DFT results

crystal; space group; case; method; remark; result; experimental value
Ag4SnSe5; P-1; (011) surface; r²SCAN+rVV10; perhaps lowered by a distortion; E_surf 0.38 J m-2; -
silver bismuth telluride (AgBiTe2); R-3m; -; r²SCAN+rVV10; -; cell volume per atom 29.0 A^3/atom; AgBiTe2 (P-3m1): volume 29.89 Å³/atom (diffraction)
Ag2InGaTe4; I-4; -; r²SCANh; -; cell volume per atom 32.2 A^3/atom; -
Cr4OsGaC2; P-6m2; anion: C; r2SCAN meta-GGA; -; hydrolysis energy (forming CH4) -1.91 eV per H₂O; -
NaLiAu2Ge2; Pmn21; -; r2SCAN meta-GGA; -; cell volume per atom 19.1 A^3/atom; -
BeGa2S4; I-4; face: (1 0 2); a search for surface states (r²SCAN); -; calculated surface bandgap Eg 2.09 eV; -
Cu15Te8; P3m1; -; r2SCAN meta-GGA; -; "Wulff area ratio A_{hkl}/A_total for the dominant form 61 %; elongation of the equilibrium crystal shape 1"; -
alpha-bismuth telluride; -; treated as non-magnetic; r²SCAN+rVV10; -; formation energy from the elements -0.27 eV per atom; Bi2Te3 (R-3m): formation enthalpy -79.21 kJ/mol (powder, 298 K, EMF of concentration cells)